Computed values

MgTa2N4 (R-3)
functional: HSE06 hybrid DFT
calculated smallest direct gap: 3.96 eV
bandgap calculated with spin–orbit coupling (SOC): 3.87 eV

Ba₃Ca₄H₁₂BrCl (P-6, no. 174)
functional: HSE06 hybrid DFT
calculated smallest direct gap: 4.17 eV
bandgap calculated with spin–orbit coupling (SOC): 4.10 eV

CaY3ZnInSe8 (Pmn21)
functional: HSE06 hybrid DFT
calculated smallest direct gap: 2.77 eV
bandgap calculated with spin–orbit coupling (SOC): 2.60 eV

Cu₄Mg₄NiO₉ (C2/m, no. 12)
functional: HSE06 hybrid DFT
calculated smallest direct gap: 3.04 eV
volumetric mass density: 5.31 g/cc
energy above the convex hull of competing phases: 50 meV/atom

Na₂AgAs (Pnma, no. 62)
functional: HSE06 hybrid DFT
calculated smallest direct gap: 1.43 eV

YZrF₇ (P2₁, no. 4)
functional: HSE06 hybrid DFT
calculated smallest direct gap: 8.43 eV

Cs₂YSb₄O₁₂F (R-3, no. 148)
functional: HSE06 hybrid DFT
calculated smallest direct gap: 4.17 eV

ThTaN3 (R-3c)
functional: r2SCAN meta-GGA
calculated smallest direct gap: 1.09 eV

Sr3(BO3)P (P63/mmc)
functional: HSE06 hybrid DFT
calculated smallest direct gap: 3.19 eV
bandgap calculated with spin–orbit coupling (SOC): 2.95 eV

GaGe₂Si₁₅Te₂ (C2/m, no. 12)
functional: HSE06 hybrid DFT
calculated smallest direct gap: 1.51 eV

Ba₃Ir₂O₉ (R-3c, no. 167)
functional: HSE06 hybrid DFT
calculated smallest direct gap: 2.35 eV

plumbous iodide (Pnnm, no. 58)
functional: HSE06 hybrid DFT
calculated smallest direct gap: 2.87 eV
experiment: PbI2 (P-3m1): band gap 2.55 eV (a direct gap, at about 4 K, from the exciton series)

PdPt₃As₅P₃ (R3, no. 146)
functional: HSE06 hybrid DFT
calculated smallest direct gap: 1.06 eV
bandgap calculated with spin–orbit coupling (SOC): 0.37 eV

tetragonal chalcocite (dicopper sulfide)
functional: r2SCANh
calculated smallest direct gap: 1.71 eV
volumetric mass density: 6.00 g/cc
energy above the convex hull of competing phases: 10 meV/atom
experiment: density 5.93 g/cm³ (tetragonal, quenched high-pressure form, specific gravity); Cu2S (γ): smallest direct gap 1.7 eV (film, 300 K, transmission and reflection)

CaSnN2 (P63/mmc)
functional: HSE06 hybrid DFT
calculated smallest direct gap: 2.85 eV
bandgap calculated with spin–orbit coupling (SOC): 2.85 eV
volumetric mass density: 5.99 g/cc
energy above the convex hull of competing phases: 29 meV/atom
experiment: CaSnN2 (R-3m): band gap 2.3 eV (UV-vis diffuse reflectance)

K₂ZnSb(SH)S₃ (P-1, no. 2)
functional: HSE06 hybrid DFT
calculated smallest direct gap: 3.79 eV

Pb₂ZrO₄ (P4₂/mbc, no. 135)
functional: HSE06 hybrid DFT
calculated smallest direct gap: 3.41 eV
bandgap calculated with spin–orbit coupling (SOC): 3.25 eV
volumetric mass density: 7.36 g/cc
energy above the convex hull of competing phases: 11 meV/atom

K2PdSi5S12 (C2/m)
functional: HSE06 hybrid DFT
calculated smallest direct gap: 2.62 eV

Gd₃Al₄Si₂O₄N₇ (P4bm, no. 100)
functional: HSE06 hybrid DFT
calculated smallest direct gap: 4.10 eV

MgTa₂N₃ (P6₃/mcm, no. 193)
functional: HSE06 hybrid DFT
calculated smallest direct gap: 0.16 eV

Sr₂Be₃Al₂O₈ (Pmn2₁, no. 31)
functional: HSE06 hybrid DFT
calculated smallest direct gap: 5.73 eV

Cs₃₀CdGe₃₂ (P2, no. 3)
functional: HSEsol
calculated smallest direct gap: 1.50 eV
bandgap calculated with spin–orbit coupling (SOC): 1.46 eV
volumetric mass density: 4.29 g/cc
energy above the convex hull of competing phases: 13 meV/atom

Bi₂Mg₄O₉ (Pbcn, no. 60)
functional: HSE06 hybrid DFT
calculated smallest direct gap: 2.71 eV

GaAl3O6 (P21/m)
functional: HSE06 hybrid DFT
calculated smallest direct gap: 6.04 eV
experiment: GaAl3O6 (alloy, R-3c): band gap 7.88 eV (film, XPS energy-loss onset)